Computed values

1. Pb4Cd2Se3Te3 (Cm): r2SCAN meta-GGA lowest zone-centre optic mode frequency (negative when imaginary) -26.49 cm⁻¹
2. TaIrAuNi (I-4m2): r2SCAN+rVV10 electronic DOS in a window of about ±0.2 eV centered on the Fermi energy 0.424 states/eV per atom, Fermi velocity averaged over the Fermi surface 4.746 10⁵ m/s
3. LuScCu4O8 (I-4): DFT (PBEsol) formation energy referenced to the I41/a phases of ScCu2O4 and LuCu2O4 1.575 meV/atom, Poisson's ratio (Voigt–Reuss–Hill average) 0.351, longitudinal sound velocity vl (polycrystalline) 6.086 km s⁻¹, isotropic aggregate VS 2.914 km s⁻¹, Debye temperature from elastic constants 451.7 K
4. RbAgAsCl6 (C2), using the KAgAsCl6 cell parameters: HSE06 hybrid DFT calculated energy band gap 0.00 eV
5. HfTiMoCu (P4mm), using the HfTiMoPd cell parameters: rSCAN calculated energy band gap 0.00 eV
6. Ag3PS4 (P-43m): BLYP calculated min. direct gap 0.808 eV; vs experiment: Ag3PS4 (Pmn21): band gap 2.43 eV (powder, diffuse reflectance)
7. ZrRuRhGa (F-43m), sheared by +2.25% between the [110] and [001] axes: DFT (PBEsol) electronic DOS in a window of about ±0.2 eV centered on the Fermi energy 0.099 states/eV per atom, strain-induced change in total energy 2.277 meV/atom, shearing stress 2.151 GPa
8. ZnAlBO4 (I-4), +1.6% biaxial strain parallel to (001), zero out-of-plane strain: DD-r2SCANH calculated energy band gap 7.76 eV
9. BaAu2 (P6/mmm): PET-OMAD-S (machine-learned potential) (remark: without LO-TO splitting) highest Γ-point phonon frequency 113 cm⁻¹
10. Ti3Ta2NbW3Al3 (Imm2): r2SCAN meta-GGA formation energy referenced to the F-43m phases of TiNbWAl and TiTaWAl -0.134 meV/atom
11. NiTaP2 (P63/mmc): DFT (PBEsol) lowest zone-centre optic mode frequency (negative when imaginary) 97.49 cm⁻¹, ab-plane electron-phonon resistivity at 300 K 21.34 μΩ·cm, 300 K lattice-scattering resistivity along c 9.126 μΩ·cm, λep 0.307, electron mean free path at 300 K 9.649 nm
12. SnGeSe4 (C2/m), biaxially strained by -0.75% in the (100) plane: N12-SX calculated energy band gap 0.77 eV
13. Si5C2Ge3 (R3m), pressure: 8 GPa: GFN1-xTB (tight binding) electronic DOS in a window of about ±0.2 eV centered on the Fermi energy 0.141 states/eV per atom
14. Sr2PBr (I4_1/amd): optB88-vdW directional harmonic mean hole mass ⟨1/mh*⟩⁻¹ 0.676 mₑ, G_Hill 23.22 GPa, polycrystalline Young's modulus (Hill) 57.01 GPa, C11 92.05 GPa, C12 14.85 GPa, C13 13.83 GPa
15. Ga4PSb3 (Cmmm): SCAN calculated energy band gap 0.00 eV
16. Pt3Se8 (R-3): sX-LDA calculated energy band gap 0.00 eV
17. WMo3S8 (P-6m2): r2SCAN+D3(BJ) (remark: without LO-TO splitting) highest Γ-point phonon frequency 476 cm⁻¹
18. AgAlS2 (P3m1), sheared by +2.25% between the [0001] and [11-20] axes: HSE06 hybrid DFT calculated energy band gap 2.85 eV; vs experiment: unstrained AgAlS2 (I-42d): band gap 3.13 eV (single crystal, room-temperature gap)
19. LiNbO3-type MgTiO3 (R3c), +2% uniaxial strain along [11-20]: DFT-LDA calculated min. direct gap 3.530 eV; vs experiment: unstrained MgTiO3 (R-3): band gap 3.7 eV (298 K)
20. cubic KZnF3, biaxially strained by -1.5% in the (001) plane: r2SCAN meta-GGA average volume per atom 13.0 Å^3/atom; vs experiment: unstrained KZnF3 (Pm-3m): volume 13.29 Å³/atom (diffraction)
21. V3PtN (Pm-3m): PBEsol+DMFT largest long-lived d-shell local moment in the paramagnetic state 0.384 μB, largest equal-time local magnetic moment of any d shell 1.889 μB, effective mass enhancement 1.507
22. Li2SiS3 (Imm2): PET-MAD-S 1.6 (machine-learned potential) ΔEf -1.21 eV per atom
23. SnHf2SiO8 (C2/m): DFT (PBEsol) (remark: doubtful: two programs disagree under PBEsol) orientation-averaged phonon thermal conductivity at 300 K 10.69 W/mK, isotropic average of the lattice thermal conductivity tensor at 300 K in the absence of isotopic disorder 10.78 W/mK
24. ZrNi2Si2 (I4/mmm): r2SCAN+SOC electronic DOS in a window of about ±0.2 eV centered on the Fermi energy 0.549 states/eV per atom